Calculated properties

According to r2SCAN+rVV10, PbBr2 (R-3m) has a density-of-states mass of the electrons of 0.749 mₑ, an electron mass in the lightest direction of 0.354 mₑ, an electron mass in the heaviest direction of 4.11 mₑ, an electrons' distance to the next band at their edge of 1.68 eV, a density-of-states mass of the holes of 6.76 mₑ and a hole mass in the lightest direction of 1.324 mₑ.
According to r²SCAN, AgTiF5 (Immm) has a formation energy of -2.96 eV per atom.
According to GGA-PBEsol, Lu4S5 (I4/m) (wavelength: 633, thickness: 200) has a redness a* of 9, a yellowness b* of -25, a chroma C* of 27, a share of sunlight that a flat surface absorbs of 54 %, a transmittance of daylight through a film 200 nm thick of 17 % and a width of the hyperbolic range of photon energy of 0.00 eV.
At the LDA level, InAuMg (F-43m) (compare: mixture) shows a volume in LDA of 21.37 Å³ per atom and a formation energy in LDA of -0.444 eV per atom.
At the r²SCAN level, Mn3GaC (Pm-3m) shows a spin polarisation of the current of 0.0 %, a lowest plasma frequency of any direction of 2.30 eV, a highest plasma frequency of any direction of 2.30 eV, a resistivity times mean free path of 23.5 10⁻¹⁶ Ω m², a resistivity times mean free path, along the best axis of 23.5 10⁻¹⁶ Ω m² and a resistivity times mean free path, along the worst axis of 23.5 10⁻¹⁶ Ω m².
At the r2SCAN+rVV10 level, Ba2GeSe4 (P21/m) shows a lowest optical vibration at Γ of 34 cm⁻¹, a highest vibration at Γ, with the longitudinal shift of 303 cm⁻¹ and a mean frequency of the polar vibrations of 44 cm⁻¹.
According to r²SCAN, SnAs (Pm-3m) has a net magnetic moment of 0.00 μB per atom.
At the r²SCAN level, CeHfO4 (P21) shows a static dielectric constant of 32.2.
At the r2SCAN+rVV10 level, AlInZnS4 (I-4) shows a formation energy of -1.01 eV per atom.
According to HSE06 with spin-orbit coupling, LaTlO2 (R3m) has a band gap with spin-orbit coupling in HSE06 of 2.86 eV, a spin splitting at the valence edge in HSE06 of 2 meV, a Rashba coefficient of the valence edge in HSE06 of 0.13 eV Å, a share of the valence edge's spins on one axis in HSE06 of 87 %, an overall share of the valence edge's spins on one axis in HSE06 of 50 % and a spin splitting at the conduction edge in HSE06 of 2 meV.
According to a learned potential, at 300 K with vibrations, on a structure that the potential relaxed and DFT didn't, PdPt4Cd4 (I4/mmm) has a volume at 300 K with vibrations by a learned potential of 16.53 Å³ per atom.
At the HSE06 level, CdK4P2 (R-3m) shows a calculated band gap of 1.52 eV.
According to r2SCAN+rVV10, MoMgSi2 (P4/mmm) has a volume of 15.4 Å³ per atom.
At the HSE06 level, Mg3Ca4H14 (P-62m) shows a calculated band gap of 4.20 eV.
According to r²SCAN, Ir2ZrLu (Fm-3m) has a volume of 18.3 Å³ per atom.
At the HSE06 level, CdNa2Se2 (P3m1) shows a calculated band gap of 1.47 eV.
At the r²SCAN level, Y2B3H (R-3m) shows a net magnetic moment of 0.00 μB per atom.
At the r2SCAN+rVV10 level, Ca2IrI (R-3m) shows a density of 5.90 g/cm³ and a cohesive energy of 4.11 eV/atom.
According to r2SCAN+rVV10, CrTlS2 (R3m) has a volume of 20.4 Å³ per atom. Measurements on it find a volume of 19.80 Å³/atom (diffraction).
According to r2SCAN+rVV10, In2Ba3As4 (C2/c) has a mean electron effective mass of 0.31 electron masses.
According to GGA-PBE, Na3Ag3As2 (R-3m) has a formation energy of -0.29 eV per atom.
At the r²SCAN level, BiF5 (I4/m) shows a density of 5.62 g/cm³, an energy above competing phases of -117 meV/atom and a cohesive energy of 3.05 eV/atom. Experimentally, it has a density of 5.4 g/cm³ (tetragonal).
According to r²SCAN, HfTlLiTe3 (Cmcm) has an electronic permittivity of 11.72, a lowest optical vibration of 18 cm⁻¹, a highest vibration at Γ, with the longitudinal shift of 394 cm⁻¹, a largest principal refractive index of 3.69 and a largest principal Born charge of Hf of 8.35 e.
At the optB86b-vdW level, Bi2YO4Cl (P4/mmm) shows a calculated band gap of 1.39 eV. As measured, Bi2YO4Cl (P4/mmm) has an optical gap of 2.5 eV (from a Tauc plot that assumes an indirect gap, at an unstated temperature, by diffuse reflectance, on a powder).
According to r2SCAN+rVV10, KIO2F2 (P21) (remark: without LO-TO splitting) has a highest zone-center phonon frequency of 848 cm⁻¹.
According to r2SCAN+D4, BiSb (R3m) has a contrast of the reflectance between polarisations at 1064 nm of 12 points.
According to r²SCAN, IrBO3 (R-3c) has a volume of 9.2 Å³ per atom.
According to PBEsol with the coupling to phonons, CuS (Cm) has a Sommerfeld coefficient γ of 1.71 mJ/(mol K²).
At the r²SCAN level, cubic perovskite MgKH3 (temperature: 300, carriers: holes, doping: 19) shows a holes' deformation potential of 0.3 eV, an electronic permittivity, as AMSET was given it of 3.3, a static permittivity, as AMSET was given it of 8.5, a polar phonon's effective energy of 116 meV and a longitudinal modulus, as AMSET was given it of 84 GPa.
According to r2SCAN with spin-orbit coupling, BeLiSb (Pnma) has a valley splitting of the valence edge in r2SCAN of 0.000 meV.
According to r²SCAN, Hg2Ca (P6/mmm) has a formation energy of -0.53 eV per atom. In experiments on Hg2Ca (phase not stated), the formation enthalpy is -169 kJ/mol (298 K, Knudsen effusion mass spectrometry).
At the r2SCAN+rVV10 level, Bi2Te3 (P-3m1) shows a lowest optical vibration at Γ of 39 cm⁻¹, a highest vibration at Γ, with the longitudinal shift of 147 cm⁻¹ and a mean frequency of the polar vibrations of 71 cm⁻¹.